First-principles data

formula  space group  experiment  functional  remark  result
ZrNbN$_3$  R$\bar{3}$, #148  -  r²SCAN  -  ρ$_{calc}$ 6.13 g cm⁻³; signed distance to the hull of all other phases (positive above) 54 meV per atom; cohesive energy of the solid 6.66 eV atom⁻¹
ZnPS$_3$  C2/m, #12  -  HSE06  -  calculated minimum direct band gap 3.58 eV
RbMnO4  I41/a  RbMnO4 (Pnma): volume 17.42 Å³/atom (diffraction)  GGA-PBE  -  volume 18.8 Å³/atom
CaGa$_2$Se$_4$  I$\bar{4}$, #82  -  HSE06  -  calculated energy band gap 3.07 eV
CaP  P-62m  -  HSEsol  -  calculated energy band gap 0.97 eV
VBeC  P4/nmm, #129  -  GGA-PBE  -  ρ$_{calc}$ 5.01 g cm⁻³; cohesive energy of the solid 5.86 eV atom⁻¹; N(E$_F$) 0.41 per eV per atom
K$_2$MgSiSe$_4$  I$\bar{4}$2m, #121  -  HSE06  -  calculated energy band gap 3.71 eV
RbLiBr2  I-42d  RbLiBr2 (Cmcm): volume 31.56 Å³/atom (diffraction)  r²SCAN  -  volume 31.8 Å³/atom
MnFeF6  P21/c  -  GGA-PBE  -  formation energy -2.29 eV atom⁻¹
BaSb$_2$O$_6$  P$\bar{3}$1m, #162  -  GGA-PBE  -  ρ$_{calc}$ 5.39 g cm⁻³; cohesive energy of the solid 4.75 eV atom⁻¹
Ce$_2$Co$_5$P$_3$  P4mm, #99  -  r²SCAN  -  maximum magnetic moment on an individual atom 1.61 Bohr magnetons; μ_0M_s 0.07 T; abs((N_↑ − N_↓)/(N_↑ + N_↓)) at E$_F$ 65 %
PBrCl$_8$  Cm, #8  -  r2SCAN+D4  -  formation energy -0.49 eV atom⁻¹
Ti$_3$Pd$_3$GeP$_2$  P$\bar{6}$2m, #189  -  r²SCAN  -  ρ$_{calc}$ 7.48 g cm⁻³; cohesive energy of the solid 5.00 eV atom⁻¹; N(E$_F$) 0.65 per eV per atom
BaIr$_2$Zn$_2$B  P4/mmm, #123  -  r²SCAN  -  bulk elastic modulus 105 GPa
Sr$_3$Ho$_4$O$_9$  R32, #155  -  HSE06  4f levels left out  calculated minimum direct band gap 4.91 eV
Rb$_3$IO$_5$  Cmcm, #63  -  r²SCAN  -  reaction energy for O$_2$ evolution 1.64 eV per molecule; mass loss as O$_2$ in the first decomposition step 6.9 %
Ni$_2$Hg$_{15}$O$_3$  C2/m, #12  -  r²SCAN  -  calculated energy band gap 0.00 eV
MoSeI  F$\bar{4}$3m, #216  -  r²SCAN  -  volume 24.9 Å³/atom
CsSrBi  P4/nmm  -  GGA-PBE  -  ρ$_{calc}$ 4.63 g cm⁻³; signed distance to the hull of all other phases (positive above) -71 meV per atom; cohesive energy of the solid 2.35 eV atom⁻¹
LiCuO$_2$  P2$_1$/c, #14  -  r²SCAN  -  net magnetization 0.00 μB per atom
IrPS  P213  -  HSE06  -  calculated energy band gap 2.71 eV
Cd$_2$VTcO$_6$  P2$_1$/c, #14  -  r2SCAN+U  -  ρ$_{calc}$ 7.05 g cm⁻³; signed distance to the hull of all other phases (positive above) 34 meV per atom
α-ScO(OH)  Pnma, #62  ScO(OH) (orthorhombic, Cmcm): density 3020 kg/m³  r2SCAN+rVV10  -  ρ$_{calc}$ 3.31 g cm⁻³; signed distance to the hull of all other phases (positive above) -8 meV per atom; cohesive energy of the solid 5.91 eV atom⁻¹
Fe$_2$CoSn$_3$  Cmmm, #65  -  r²SCAN  -  volume 18.3 Å³/atom